Calculated properties

orthorhombic Ca$_{2}$Pd$_{4}$GeAs (Pmn2$_{1}$, orthorhombic) by r2SCAN -> computed electronic band gap 0.00 eV
tetragonal CuInGeSe$_{4}$ (I-4, tetragonal) by HSE06+D3 -> formation energy per atom -0.44 eV/atom
elpasolite Cs$_{2}$NaFeCl$_{6}$ by r2SCAN+U+rVV10 -> largest atomic magnetic moment 4.09 μB, saturation magnetisation μ_0M_s 0.00 T, E(lowest non-FM order) − E(FM) -6 meV per magnetic atom; vs lab value: ordered moment = 3.4 μB (for Fe, 1.5 K, neutron powder diffraction)
tetragonal Rb$_{2}$TeO$_{4}$ (I4/mmm, tetragonal) by r2SCAN+rVV10 -> cell volume per atom 15.8 Å^3/atom
orthorhombic V$_{2}$SiO$_{4}$ (Fddd, orthorhombic) by r2SCAN+U -> cell volume per atom 10.9 Å^3/atom
KSb (P21/c) by r2SCAN+rVV10 -> calculated density 3.56 g/cm³, decomposition energy ΔE$_{d}$ (compound minus competing phases) -42 meV atom⁻¹, cohesive energy 2.43 eV/atom; vs lab value: density = 3.52 g/cm³ (X-ray)
rhombohedral Mg$_{4}$NiO$_{5}$ (R-3m, rhombohedral) by PET-OMat, Reuss's bound at 300 K (on a structure that the potential relaxed and DFT didn't) -> Reuss-averaged bulk modulus B$_{R}$ at 300 K (ML potential) 151 GPa
orthorhombic CoGe (Pnma, orthorhombic), spin-paired calculation by r2SCAN -> calculated density 8.51 g/cm³, cohesive energy 4.35 eV/atom, electronic DOS g(E$_{F}$) 0.726 per eV per atom; vs lab value: CoGe (Ni3Sn4 type, C2/m): density = 8.24 g/cm³ (pycnometric)